Simulation summary

Calculations on PbCsBr₂I (Amm2, #38) (+1.5% [100] uniaxial strain) with DFT (PBEsol) yield a longest distance from I to its first shell of neighbours of 3.159 Å and a mean transverse strain of -0.240 %.

With PBE+D3(BJ), we obtain for CsCl-type HgLi (Pm3̄m, #221) a density of states within about 0.2 eV of the Fermi level of 0.290 states/eV per atom, a mean Fermi velocity of 12.34 10⁵ m/s, a shear modulus (Hill average) of 23.88 GPa, a Young's modulus (Hill average) of 60.37 GPa, an elastic constant C11 of 61.20 GPa and an elastic constant C12 of 33.43 GPa.

With PET-OMAD-S (machine-learned potential), we obtain for ordered Ge₀.₇₅Si₀.₂₅ (P3̄m1, #164) (uniaxial [0001] strain of +1.6%, laterally clamped) a lowest optical phonon at the zone centre (negative if imaginary) of 51.99 cm⁻¹.

Calculations on a nanosheet of indium(II) selenide (uniaxially strained in-plane by +0.8%, normal to a shortest lattice vector) with DFT (PBEsol) yield an energy relative to the unstrained cell of 0.304 meV/atom and a uniaxial stress, positive in tension of 0.398 N/m.

Calculations on CuSbCl₄ (C2/m, #12) with PET-OMat-S+D3(BJ) (machine-learned potential) (remark: without LO-TO splitting) yield a highest zone-center phonon frequency of 246 cm-1.

With PET-OMAD-S (machine-learned potential), we obtain for delta′-NbN (P63/mmc) (-3% biaxial strain in the (10-10) plane) a volume of 10.1 Å³/atom. In experiments on unstrained NbN (P63/mmc), the volume is 10.55 Å³/atom (diffraction).

Calculations on Ru7Pt3 (Amm2) with DFT (LDA) yield a density of states within about 0.2 eV of the Fermi level of 1.015 states/eV per atom.

With DFT (PBEsol), we obtain for Li₂ClF (P4/mmm, #123) a mean electron effective mass of 0.54 m_e.

Calculations on ordered Sc₀.₅In₀.₅N (P4/mmm, #123) (-2% [110] uniaxial strain) with DFT (PBEsol) yield a lattice constant a of 3.195 Å, a lattice constant c of 4.632 Å, a density of 6.595 g/cm³, a mean distance to the nearest neighbour of 2.230 Å, a shortest distance from In to its first shell of neighbours of 2.230 Å and a longest distance from In to its first shell of neighbours of 2.316 Å.

Calculations on lead tin selenide (Pb₆SnSe₇) (I4/mmm, #139) with DFT (PBE) yield a lattice constant a of 4.382 Å, a lattice constant c of 43.38 Å, a density of 7.632 g/cm³ and a mean distance to the nearest neighbour of 3.080 Å.

Calculations on ordered GaSe₀.₂₅S₀.₇₅ (P3m1, #156) with PBE+D3(BJ) yield a volume of 22.2 Å³/atom.

Calculations on trichromium silicide (Fm3̄m, #225) with DFT (r2SCAN) (remark: doubtful) yield a density of states within about 0.2 eV of the Fermi level of 0.680 states/eV per atom, a mean Fermi velocity of 2.399 10⁵ m/s, a spin polarisation near the Fermi level of -99.98 % and a largest spin moment on one atom of 2.315 μB.

With rev-vdW-DF2, we obtain for InBNAs (P3m1) (remark: doubtful: the cell's symmetry or starting geometry may have kept it from a lower structure) a volume of 14.1 Å³/atom.

Calculations on BaK₂GeO₄ (I4̄, #82) with SevenNet-0 (machine-learned potential) yield a bulk modulus of 41 GPa.

With DFT (r2SCAN), we obtain for ordered Ga₀.₇₅Al₀.₂₅Sb₀.₅As₀.₅ (Pmm2, #25) (+2% (100) biaxial strain) a lattice constant a of 4.146 Å, a lattice constant b of 8.541 Å, a lattice constant c of 12.01 Å, a density of 4.914 g/cm³, a mean distance to the nearest neighbour of 2.562 Å and a shortest distance from Al to its first shell of neighbours of 2.499 Å.

Calculations on ordered AlTe₀.₂₅Se₀.₂₅S₀.₅ (P3m1, #156) with r2SCAN+D3(BJ) (remark: doubtful: it includes the strain energy of another functional's geometry) yield a formation energy of -0.78 eV/atom.

Calculations on silicon(IV) oxide (I4₁/amd, #141) with DFT (PBE) yield an energy relative to the C2/c structure of 238.4 meV/atom.

Calculations on PbGe5C2 (P3m1) (at 16 GPa) with SevenNet-0 (machine-learned potential) yield a volume of 15.6 Å³/atom.

Calculations on SnSi₅C₆ (P3m1, #156) (-1.5% (101̄0) biaxial strain) with DFT (r2SCAN) yield a lattice constant c of 15.36 Å, a density of 4.183 g/cm³, a mean distance to the nearest neighbour of 1.876 Å, a shortest distance from Si to its first shell of neighbours of 1.819 Å, a longest distance from Si to its first shell of neighbours of 1.925 Å and a strain normal to the (10-10) plane of 0.546 %.

With DFT (PBEsol), we obtain for ordered Mg₀.₅Zn₀.₅O (P3m1, #156) (-1% (101̄0) biaxial strain) a lowest optical phonon at the zone centre (negative if imaginary) of 77.30 cm⁻¹, a mean electronic relative permittivity of 4.128 and a long-wavelength refractive index (mean over directions) of 2.032.

Calculations on cubic perovskite barium metatitanate (starting from the Pm-3m structure) with DFT (r2SCAN) yield a formation energy of -3.40 eV/atom. Experimentally, BaTiO3 (P4mm) has a formation enthalpy of -1659.8 kJ/mol (298 K).

Calculations on MoVTe4 (P-6m2) with DFT (PBE) yield a density of states within about 0.2 eV of the Fermi level of 0.203 states/eV per atom, a spin polarisation near the Fermi level of -32.98 % and a largest spin moment on one atom of 1.320 μB.

Calculations on lead magnesium oxide (Pb₃MgO₄) (P4/mmm, #123) with DFT (LDA) yield a formation energy of -1.38 eV/atom.

With r2SCAN+D3(BJ), we obtain for α-beryllium dichloride (Ibam, #72) (-2% (100) biaxial strain) a volume of 21.3 Å³/atom. In experiments on unstrained BeCl2 (Ibam), the volume is 22.58 Å³/atom (diffraction).

Calculations on face-centered cubic palladium (-1% (110) biaxial strain) with DFT (PBE) yield a volume of 15.3 Å³/atom. Measurements on unstrained Pd (Fm-3m) find a volume of 14.71 Å³/atom (diffraction).

With DFT (PBEsol), we obtain for Zr₂Au₂K₂PN₃ (Fmm2, #42) (at the lattice parameters of Rb₂Au₂Zr₂PN₃) a mean distance to the nearest neighbour of 2.211 Å and a mean distance from the K site to its 2 nearest neighbours of 2.731 Å.

With SevenNet-0 (machine-learned potential), we obtain for ordered LiTa₀.₅Nb₀.₅S₃ (R3̄, #148) (uniaxial [0001] strain of -1.5%, laterally clamped) an energy relative to the unstrained cell of 1.661 meV/atom and a uniaxial stress, positive in tension of -1.866 GPa.

Calculations on In₃PAs₂ (P3m1, #156) with DFT (PBEsol) yield a density of 5.335 g/cm³, a mean distance to the nearest neighbour of 2.590 Å, a lattice constant a of 4.255 Å, a lattice constant c of 10.43 Å and a mean distance from the In site to its 4 nearest neighbours of 2.606 Å.

Calculations on GeSi₂O₆ (C2, #5) (uniaxial [001] strain of +2%, laterally clamped) with rigid-ion Morse (force field) (remark: without LO-TO splitting) yield a highest zone-center phonon frequency of 1052 cm-1.

Calculations on Cd5ZnS5Se (P3m1) with Stillinger-Weber (force field) yield a shear modulus (Hill average) of 38.97 GPa, a Young's modulus (Hill average) of 97.65 GPa, an elastic constant C11 of 121.0 GPa, an elastic constant C12 of 39.96 GPa, an elastic constant C13 of 36.39 GPa and an elastic constant C33 of 125.4 GPa.

Calculations on TaReSe3Te (P3m1) with SCAN yield a density of states within about 0.2 eV of the Fermi level of 0.777 states/eV per atom and a largest spin moment on one atom of 0.000 μB.

With DFT (LDA), we obtain for Pb₂OS (R3̄m, #166) a formation energy of -0.83 eV/atom.